Computed values

[r2SCAN] Al4GeHfO10 (Amm2, No. 38): theoretical band gap = 4.8 eV
[r2SCAN] AgZnVSO3 (P1, No. 1): theoretical band gap = 1.7 eV
[PBEsol] ZnTlInSnP4 (I-4, No. 82): theoretical band gap = 0.3 eV
[PBEsol0] Al3NPAs (Imm2), -1% biaxial strain in the (001) plane: theoretical band gap = 1.7 eV
[r2SCANh] Ga3AsSb2 (P-4m2, No. 115): theoretical band gap = 0.8 eV
[r2SCAN] SrCuSeF (P4/nmm, No. 129): theoretical band gap = 1.8 eV [experimental value: SrCuSeF (P4/nmm): optical gap = 2.8 eV (at an unstated temperature, by optical transmission, on a film)]
[HSE12+SOC] ordered Hf2Zr0.5Ti0.5N2 (P2/m, No. 10): theoretical band gap = 0.0 eV
[r2SCAN+SOC] TaCu2 (Immm, No. 71): theoretical band gap = 0.0 eV
[HSE03] BaZnSnSi2 (I-4m2), on the lattice of BaZnAlSi2: theoretical band gap = 0.0 eV
[HSE06] ordered Sn0.1Ge0.1Si0.8 (Cm, No. 8): theoretical band gap = 0.9 eV
[HSE12s] fcc Al, shear strain of +1.12% between the [001] and [110] directions: theoretical band gap = 0.0 eV [experimental value: unstrained Al (Fm-3m): band gap = 0 eV (a metal, no gap)]
[AM05] Y3RhAl3Ge2 (P-62m, No. 189): theoretical band gap = 0.0 eV
[DD-RSH-CAM] HgMoO4 (C2/c, No. 15), (100) biaxial strain, ε = +1.2%: theoretical band gap = 4.6 eV
[HSE06] cubic KTaO3, +2% uniaxial deformation along [111], cell otherwise fixed: theoretical band gap = 3.4 eV [experimental value: KTaO3 (Pm-3m): band gap = 3.5 eV (n-type)]
[HSE06] HfThBr8 (I-4m2), on the lattice of HfThCl8: theoretical band gap = 3.6 eV
[GW (G0W0@HSE06)] NaHgBiF6 (P3, No. 143): theoretical band gap = 6.1 eV